BaCaZn2Ge2 (P-3m1) by r2SCAN meta-GGA => energy of formation -0.61 eV/atom
AuK4P2Rb (R-3m) by r2SCAN meta-GGA => calculated band gap 1.53 eV
Al3CoTi2 (R-3m), pressurized to 8 GPa by optB88-vdW => volume 14.0 Å³/atom
Zn3Be3Se5Te (P3m1) by DFT-LDA => calculated band gap 1.54 eV
In2SSn (I-42d) by r2SCAN meta-GGA => calculated band gap 0.00 eV
Al2PtRu (Fm-3m) by r2SCAN meta-GGA => elastic constant C44 126.3 GPa, Poisson's ratio (Hill average) 0.298, longitudinal speed of sound in a polycrystal 5.807 km/s, transverse speed of sound in a polycrystal 3.113 km/s, elastic Debye temperature 434.2 K
ordered PbSe0.2Te0.8 (R3m) by HSE06 hybrid DFT => calculated smallest direct gap 1.508 eV
ordered Ba0.25Sr0.5Ca0.25Te (P2/m) by PET-OMAD-S+D3(BJ) (machine-learned potential) => energy of formation -1.72 eV/atom
CMo2 (P-3m1), ε_biax = +1.5% in the (10-10) plane by r2SCAN meta-GGA => lattice constant c 4.717 Å, density 8.865 g/cm³, mean distance to the nearest neighbour 2.108 Å, shortest distance from Mo to its first shell of neighbours 2.108 Å, longest distance from Mo to its first shell of neighbours 2.129 Å, strain normal to the (10-10) plane -1.010 %; vs measured: unstrained CMo2 (CMo2 type, hexagonal, P-3m1): density = 9.06 g/cm³ (x-ray); unstrained CMo2 (CMo2 type, pseudohexagonal, P-3m1): a = 3.002, c = 4.729 Å
Cd5Se2Te4Zn (P3m1) by r²SCAN+SOC => hole mass (harmonic mean over directions) 0.193 m_e
ordered Cd0.75Hg0.25S (P-43m) by GGA-PBEsol => calculated band gap 0.59 eV
Ga3O8ScZn2 (R-3m), same cell size and shape as Zn2Ga3AlO8 by r2SCAN meta-GGA (remark: without LO-TO splitting) => top optical phonon 744 cm-1
AlCl3 (R-3), pressurized to 4.5 GPa by DD-RSH-CAM => calculated smallest direct gap 8.665 eV
As2In6P3Sb (Pmm2) by r2SCAN meta-GGA => energy of formation -0.33 eV/atom
Li2GeS3 (Cc) by r2SCAN meta-GGA => elastic Debye temperature 321.4 K
Al3Nb2Pt (Cmmm), ε_biax = -1% in the (001) plane by GGA-PBEsol => volume 15.5 Å³/atom
ordered Zn0.25Cd0.25Hg0.5Se0.25S0.5Te0.25 (Pm) by r²SCAN+rVV10 => calculated band gap 0.00 eV
Ge6TaTi2 (C222) by r²SCAN-L => density of states within about 0.2 eV of the Fermi level 0.346 states/eV per atom
AuCuNi4Sn2 (Amm2) by r²SCAN+rVV10 => density of states within about 0.2 eV of the Fermi level 0.567 states/eV per atom
Al3BP3As (Pmm2) by BEEF-vdW => energy of formation -0.36 eV/atom
ordered Cs0.5K0.5AgTe (P-3m1) by DFT-LDA (remark: doubtful: it includes the strain energy of another functional's geometry) => energy of formation -0.59 eV/atom
Ag2NiO4Pd (P2/m) by r2SCAN meta-GGA => mean distance from Pd to its 4 nearest neighbours 1.995 Å, mean distance from Ni to its 4 nearest neighbours 1.867 Å
defect chalcopyrite Ga2MnS4, ε_biax = +1.5% in the (001) plane by r2SCAN meta-GGA (remark: without LO-TO splitting) => top optical phonon 355 cm-1
CuPd2In (Fm-3m), on the lattice of HfPd2In by PET-OMAD-S (machine-learned potential) => lowest optical phonon at the zone centre (negative if imaginary) 72.29 cm⁻¹
CsNdS2 (P63/mmc), ε_biax = -3% in the (0001) plane by GGA-PBEsol => net moment 0.75 μB/atom
BeS4Zn3 (I-42m) by ωB97X => calculated band gap 8.69 eV
Nb3ScZr2 (P-62m) by optB88-vdW => density of states within about 0.2 eV of the Fermi level 1.284 states/eV per atom
B3N4Ti (Pm) by GFN1-xTB (tight binding) => elastic Debye temperature 1025 K
O2Ti(B) (C2/m) by GFN1-xTB (tight binding) => energy relative to the anatase structure -76.29 meV/atom
InAlP2 (P-4m2), +2% biaxial strain in the (001) plane by evGW0@PBEsol => calculated band gap 2.29 eV; vs measured: In0.5Al0.5P (zincblende random alloy, F-43m): smallest direct gap = 2.6 eV (film, low-temperature optical absorption)
Br3Ca2F (Pn-3m) by r²SCAN+D3(BJ)-ATM (remark: doubtful: the cell and its end members may not have kept one structure) => energy of mixing from CaF2 and CaBr2 in the Fm-3m structure 244.9 meV/atom
Cu2SSeSiTe2Zn (Cm) by HISS => volume 23.0 Å³/atom